r2SCAN run on cubic GaMnNi2 (space group Fm-3m) finished: cell volume per atom = 12.0 Å³/atom
PBEsol run on monoclinic copper germanium sulphide finished: elastic stiffness coefficient c33 = 146 GPa, elastic stiffness coefficient c44 = 29.7 GPa, elastic stiffness coefficient c66 = 42.0 GPa
RPBE run on spinel cadmium thiochromite (space group Fd-3m) (remark: of the electrons alone, at long wavelengths) finished: n = 3.12, birefringence = 0.000; vs experiment: refractive index 2.84 (polycrystal, at 10000 nm, hot-pressed)
r²SCAN0 run on antiferroelectric orthorhombic lead hafnium oxide finished: formation energy = -2.77 eV/atom
r2SCAN run on cubic potassium tantalum oxide (remark: of the electrons alone, at long wavelengths) finished: n = 2.22, birefringence = 0.000; vs experiment: refractive index 2.24 (cubic perovskite, at 633 nm, 298 K)
BEEF-vdW run on spinel zinc manganese oxide (remark: in its own antiferromagnetic order) finished: magnetic moment per atom = 0.00 μB per atom
PBE run on wurtz-stannite GaCd2AgS4 finished: cell volume per atom = 24.1 Å³/atom; vs experiment: volume 23.30 Å³/atom (293 K, diffraction)
RPBE run on Cu2CdSiS4 (space group Pmn21) finished: formation energy = -0.47 eV/atom
HSE06 run on hexagonal Rh3Th7 (space group P6_3mc) finished: magnetic moment per atom = 0.00 μB per atom
HISS run on orthorhombic antimony sulfide bromide (space group Pnma), on the r2SCAN+rVV10 structure finished: calculated band gap = 2.68 eV; vs experiment: band gap 2.22 eV
r2SCAN run on AlB2-type zirconium boride finished: unit cell dimension a = 3.168 Å, lattice constant c = 3.551 Å; vs experiment: a = 3.159 Å (polycrystal, 87.2% dense, X-ray diffraction)
vdW-DF-cx run on CoS2 (space group Pa-3) finished: B_0 = 133 GPa; vs experiment: bulk modulus 118.3 GPa (cattierite, single crystal, linear P-V fit to 3.6 GPa, static compression)
PBE run on ZnAs2 (space group P21/c) finished: formation energy = -0.16 eV/atom; vs experiment: formation enthalpy -73.61 kJ/mol (emf of a molten-salt cell)
r2SCAN run on pyrite-type osmium diselenide finished: atomisation energy per atom = 4.64 eV/atom; vs experiment: cohesive energy 4.42 eV per atom (heats of formation)
r2SCAN run on Ti3GeC2 (space group P63/mmc) (remark: without LO-TO splitting) finished: top zone-centre optical mode = 676 cm⁻¹; vs experiment: highest zone-centre phonon 664 cm⁻¹ (highest Raman-active mode, A1g, Raman spectroscopy)
revPBE+D3 run on delafossite CuFeO2 (space group R-3m) (remark: without LO-TO splitting) finished: top zone-centre optical mode = 632 cm⁻¹; vs experiment: highest zone-centre phonon 692 cm⁻¹ (delafossite 3R rhombohedral, single crystal, 300 K, polarized micro-Raman)
rev-vdW-DF2 run on CsCl-type OsTi finished: unit cell dimension a = 3.078 Å; vs experiment: a = 3.077 Å (B2)
PBEsol run on cubic uranium mononitride (space group Fm-3m) finished: unit cell dimension a = 4.807 Å; vs experiment: a = 4.889 Å (face-centred cubic)
r²SCAN+D4 run on orthorhombic rubidium graphite (space group Fddd) finished: cell volume per atom = 13.2 Å³/atom
mTASK run on cubic BST 50/50 (space group Fm-3m), on the r2SCAN structure finished: calculated minimum direct band gap = 2.83 eV; vs experiment: BaSrTi2O6 (alloy, Pm-3m): smallest direct gap 3.96 eV (film, optical transmittance)
revPBE+D3 run on brannerite-type magnesium metavanadate (space group C2/m) finished: calculated band gap = 2.64 eV
r²SCAN+D3 run on bismuthinite (bismuth trisulfide) finished: unit cell dimension a = 11.359 Å, b = 3.984 Å, lattice constant c = 11.071 Å; vs experiment: a = 11.322 Å (powder X-ray diffraction, on the paper's own axes)
BEEF-vdW run on 1T-chromium ditelluride finished: unit cell dimension a = 3.873 Å, lattice constant c = 6.306 Å; vs experiment: a = 3.796, c = 6.026 Å (1.6 K, neutron powder diffraction)
r²SCANh run on monoclinic GdCd4O10B3 (space group Cm), on the r2SCAN structure finished: calculated band gap = 3.48 eV